DFT results

cubic PbTiO3; HSEsol; computed lowest direct bandgap: 2.680 eV
monoclinic ordered Ge0.9375Si0.0625 (Pm, monoclinic); DFT (PBEsol); mean atomic volume: 23 A^3/atom
trigonal Te, +1.2% uniaxial strain along [0001]; rev-vdW-DF2; mean atomic volume: 35 A^3/atom [lab value: unstrained Te (P3121): volume = 34.00 Å³/atom (diffraction)]
tetragonal La2CoHfO6 (P4/mmm, tetragonal); DFT (PBEsol); DOS within ~0.2 eV of E_F: 0.184 states/eV per atom; spin polarization near the Fermi level: -21.00 %; maximum site-projected spin moment: 0.409 Bohr magnetons
Pt3Ir5Si4 (P3m1); DFT (PBEsol); D_calc: 15.89 g/cm³; mean nearest-neighbor separation: 2.428 Å; lattice constant a: 4.008 Å; length of lattice vector c: 12.46 Å; average distance from the Ir site to its first coordination shell: 2.740 Å
monoclinic ordered ZnGe0.5Si0.5N2 (P2_1, monoclinic); HSE06@PBE; computed energy gap: 3.9 eV
tetragonal Sc3BN4 (I4/mmm, tetragonal); PET-MAD-S 1.6 (machine-learned potential); bulk modulus B_0: 191 GPa
monoclinic ordered SnS0.75Se0.5Te0.75 (Pm, monoclinic), -3.6% uniaxial strain along [010], other dimensions held; vdW-DF2; computed energy gap: 0.0 eV
hexagonal ordered Si0.5Ge0.5 (P6_3/mmc, hexagonal); PET-OMat-S (machine-learned potential) (remark: doubtful: it relaxed to a cell whose proportions differ from the given one's by over 8%); bulk modulus B_0: 59 GPa
PbCd2F6 (I4/mmm), +3% biaxial strain in the (001) plane, other dimensions held; DFT (PBE); average in-plane normal stress (+ tensile, − compressive): 4.963 GPa
orthorhombic Te2V2O9 (Fdd2, orthorhombic), -1% biaxial strain in the (001) plane; DFT (PBE); computed lowest direct bandgap: 2.222 eV [lab value: unstrained Te2V2O9 (Fdd2): band gap = 2.0 eV (single crystal, absorption edge)]
AlGe2TaO6 (Fm-3m), at 2 GPa; PBE0@PBE; computed lowest direct bandgap: 3.809 eV
monoclinic GaIn2Sb3 (Cc, monoclinic); SevenNet-l3i5+D3(BJ) (machine-learned potential); elastic-constant Debye temperature T_D: 163.6 K
monoclinic ordered InGa0.5Al0.5O3 (Cm, monoclinic); HSE06@PBE; computed lowest direct bandgap: 2.965 eV
W2SnS6 (P3m1), +4.5% shear strain between [1-100] and [11-20]; PBE+D3(BJ); DOS within ~0.2 eV of E_F: 0.078 states/eV per atom; strain energy per atom: 8.796 meV atom⁻¹; tangential stress: 3.304 GPa
Mg6AuPd (P4/mmm); DFT (PBEsol); mean atomic volume: 18 A^3/atom
orthorhombic Al3PSb2 (Imm2, orthorhombic); DFT (LDA); G_VRH: 36.91 GPa; VRH Young's modulus: 93.12 GPa; Voigt-Reuss-Hill Poisson ratio ν_VRH: 0.262; H_V (empirical estimate): 5.574 GPa; longitudinal wave speed c_L in a polycrystal: 5.417 km s⁻¹
tetragonal ordered MgZr0.5Ti0.5O3 (I4mm, tetragonal); r2SCAN0; computed lowest direct bandgap: 5.566 eV
cubic CaTiO3 (Pm-3m), at 1.5 GPa; DFT (PBE); mean atomic volume: 12 A^3/atom [lab value: CaTiO3 (Pnma) at ambient pressure: volume = 11.18 Å³/atom (298 K, diffraction)]
cubic Cs2LiYCl6 (Fm-3m, cubic), at 4 GPa; PBE0; computed lowest direct bandgap: 7.017 eV [lab value: Cs2LiYCl6 (Fm-3m) at ambient pressure: band gap = 7.5 eV (estimate from optical spectroscopy)]
HfGe2SiO8 (P3), +1.2% biaxial strain in the (0001) plane; DFT (PBE) (remark: doubtful); direction-averaged hole mass m_h (harmonic mean): 2.748 m_e
orthorhombic Nb2ZrO6 (Immm, orthorhombic), -1.5% biaxial strain in the (001) plane; DFT (PBE); distance from oxygen to the furthest atom in its first coordination sphere: 2.551 Å; strain along the (001) plane normal: 1.593 %
monoclinic GeSi2 (Cm, monoclinic), +0.75% uniaxial strain along [001]; DFT (LDA); direction-averaged hole mass m_h (harmonic mean): 0.171 m_e
MgAgAs-type LuAuSn; DFT (PBE); Voigt-Reuss-Hill Poisson ratio ν_VRH: 0.290; longitudinal wave speed c_L in a polycrystal: 3.553 km s⁻¹; transverse acoustic velocity v_T in polycrystalline form: 1.933 km s⁻¹; elastic-constant Debye temperature T_D: 220.8 K